C14H10F2O4S2 (P-1): calculated and measured properties

### Volume
| source | value | notes |
|---|---|---|
| r²SCAN+rVV10 | 10.3 Å³/atom | calculated |
| lab | 11.00 Å³/atom | 100 K, diffraction |